Simulation summary

Task: estimate the DD-r2SCANH result for RbMgAgTe2 (I-4m2).
Answer: computed band gap 2.98 eV

Task: estimate the optB86b-vdW result for Nb2Ru2CN2 (Imm2).
Answer: computed band gap 0.00 eV

Q: What does GLLB-SC give for NaSe (R3m) (in the NaS lattice)?
A: The computed band gap is 1.29 eV.

Task: estimate the WC result for ordered PbSe0.5Te0.5 (C2/m).
Answer: computed band gap 0.48 eV
In the lab, PbSe0.5Te0.5 (alloy, Fm-3m) shows a band gap of 0.3 eV (300 K, optical gap).

Task: estimate the r2SCAN result for In3SnGe2Sb3 (R3).
Answer: computed band gap 0.00 eV

Task: estimate the DD-PBE0 result for CsInS2 (R-3m).
Answer: computed band gap 3.09 eV

Task: estimate the HISS result for NaCO3 (R-3c).
Answer: computed band gap 0.00 eV

Task: estimate the GW (G0W0@r2SCAN) result for SrYScTe4 (P2/m).
Answer: computed band gap 1.70 eV

Task: estimate the r2SCAN result for Hf4GaC2Se (P-6m2).
Answer: computed band gap 0.00 eV

Q: What does AM05 give for In2Al3As3P2 (R3m) (under 4.5 GPa)?
A: The computed band gap is 1.45 eV.

Task: estimate the r2SCAN+D4 result for CsAgBr2 (R-3m) (on the lattice of RbAgBr2).
Answer: computed band gap 2.83 eV

Q: What does PBEsol give for Cs3SO4H (P-43m)?
A: The computed band gap is 2.58 eV.